Crystal  Symmetry  Case  Functional  Remark  Result  observed
CuBiPCl  Pmn21  -  DFT (PBEsol)  without LO-TO splitting  highest phonon wavenumber at q = 0 (without LO–TO splitting) 363 cm-1  -
L12 FePt3  Pm-3m  -  DFT (PBEsol)  not the ground state  average volume per atom 14 Å³/atom  volume = 14.42 Å³/atom (diffraction)
Sr2TiNbO6  P4/mmm  -  DFT (PBEsol)  -  average volume per atom 12 Å³/atom  -
M'-YTaO4  P2/c  at 15 GPa  DFT (PBE)  -  effective mass of electrons 1.72 m_0  -